Simulation summary

[r²SCAN] AlNi2Cu5 (C2/m), at 20 GPa: atomic volume = 10.4 A^3/atom
[vdW-DF] LaRuC2 (Amm2) (remark: doubtful: it includes the strain energy of another functional's geometry): ΔEf = -0.27 eV atom⁻¹
[GGA-PBEsol] Ba2RuFeO6 (Fm-3m), uniaxial strain ε = +0.75% along [111]: atomic volume = 12.6 A^3/atom
[SevenNet-l3i5 (machine-learned potential)] PuB6 (P4/mmm): atomic volume = 9.9 A^3/atom; vs observed: PuB6 (Pm-3m): volume = 10.14 Å³/atom (diffraction)
[r²SCAN] Sr4In2Hg6Sn3Ge5 (Fmm2): atomic volume = 26.4 A^3/atom
[r²SCAN] UCd2O5 (C2/c), +3% biaxial strain in the (001) plane: static dielectric constant ε0 = 14.7
[r2SCAN+D3(BJ)] C10H6O6 (C2/c) (remark: doubtful): c-axis lattice parameter = 10.07 Å, shortest O–X distance (X in the first shell) = 1.010 Å; vs observed: a = 13.226, b = 6.747, c = 10.358 Å (296 K, X-ray diffraction, on the paper's own axes)
[r²SCAN] Cs2NaInClF5 (I4mm) (remark: doubtful): hole effective mass (harmonic mean over directions) = 1.243 m_e